Q: What does hybrid DFT (HSE06) give for substitutional gold on the magnesium site in trirutile magnesium tantalate (1-in-4 replacement) (remark: doubtful: a hybrid seldom loses a moment, so this one has probably kept a false state from its start)?
A: The calculated max. energy gap near E_F is 1.534 eV, the calculated HOMO-LUMO gap is 0.000 eV, the total magnetic moment per cell is 0.000 μ_B and the maximum spin magnetic moment on a single atom is 0.000 μ_B.
In experiments on MgTa2O6 (P42/mnm), the optical gap is 4.28 eV (at an unstated temperature, from the absorption edge in transmission, on a single crystal).

Q: What does DFT (r2SCAN) give for substitutional silicon on the gallium site (site 2 of 2) in monoclinic CdGa₄O₇ (#15) (1-in-8 replacement)?
A: The ΔE_sub is -1.27 eV.